Simulation summary

| formula | space group | system | measured | functional | remark | result |
|---|---|---|---|---|---|---|
| Ir2Cu3Al3 | P3m1 | neutral Ir vacancy (next to 6 Al and 5 Cu), 32-atom cell, from the pure elements | - | PBEsol | - | defect formation energy 1.68 eV |
| Ba2Cu4SnGe3 | P-4m2 | - | - | vdW-DF-cx | - | density of states within about 0.4 eV of the Fermi level 0.497 states/eV per atom |
| ZrSSe | P2/m | neutral vacancy on the S sublattice (V(S)), 24-atom cell | undoped ZrSSe (alloy, P-3m1): band gap 1.32 eV (optical absorption) | LDA | doubtful: the moment doesn't fit the electron count, so bands are partly filled on this k-mesh | theoretical widest gap near the Fermi level 0.713 eV; theoretical gap between filled and empty levels 0.000 eV |
| HgZn₂S₂Te | P3m1 | P substitutional on Te (P(Te)) (next to 4 Zn), 1 in 8 | - | PET-OMat-S+D3(BJ) (machine-learned potential) | - | substitution energy 0.54 eV |
| Ag₂PbTe₃ | Cm | - | - | PET-MAD-S 1.6 (machine-learned potential) | - | volume 34.7 Å³ per atom |
| Ba₅Au₂Ga | I4/mcm | neutral vacancy on the Ga sublattice (V(Ga)), 32-atom cell | - | HSE06 | - | density of states within about 0.4 eV of the Fermi level 0.863 states/eV per atom |
| ordered Hg₀.₅Zn₀.₅Se | P4̄m2 | As substitutional on Se (As(Se)), 1 in 16 | - | r2SCAN | - | substitution energy 1.59 eV |
| Cu2ZnCl4 | I-42m | (101) surface, 9.5 Å film | - | r2SCAN | - | ionization potential 5.87 eV |